## PdTe2 (Pa-3), (001) surface, 10.2 Å film
MACE-MPA-0 (machine-learned potential) results
surface formation energy: 0.19 J/m^2

## monoclinic nickel(II) tungstate
LAK results
remark: doubtful: it includes the strain energy of another functional's geometry
E_f: -2.17 eV atom⁻¹
experiment: formation enthalpy = -270.9 kcal/mol (298 K)

## InBP₂ (R3m, #160)
DFT (PBEsol) results
E_f: 0.15 eV atom⁻¹

## Ga2AlAs2Sb (P3m1), (11-20) surface, 10.3 Å film
MACE-MPA-0 (machine-learned potential) results
surface formation energy: 0.50 J/m^2

## defect chalcopyrite CdGa2Se4 (I-4)
hybrid DFT (HSE06) results
theoretical widest gap in the density of states around EF: 2.478 eV
theoretical energy gap between occupied and unoccupied states: 2.478 eV
experiment: band gap = 2.43 eV

## SnGeSi₄ (Imm2, #44)
hybrid DFT (HSE06) results
theoretical minimum direct band gap: 0.979 eV

## alpha-Sr₂VO₄(001) surface (I4/mmm, #139), 12.6 Å film
DFT (PBEsol) results
workfunction: 1.85 eV

## NiCuAl₃ (P3m1, #156)
EAM (force field) results
lowest optical-branch frequency at the BZ center (negative for an imaginary mode): 108.5 1/cm